Simulation summary

AM05 run on SnSi6C4Ge3 (R3m) finished: DOS near EF (about ±0.4 eV) = 0.247 states/eV per atom
r2SCAN meta-GGA run on NbMoAl6 (P4/mmm), at 16 GPa finished: cell volume per atom = 14.0 Å3/atom
PET-OMAD-S (machine-learned potential) run on Sr2SnS4 (Ama2), +1% uniaxial strain along [100] finished: cell volume per atom = 26.3 Å3/atom [experiment: unstrained Sr2SnS4 (Ama2): volume 26.61 Å³/atom (diffraction)]
DFT (PBE) run on Hg6TeS2Se3 (C2) finished: cell volume per atom = 30.6 Å3/atom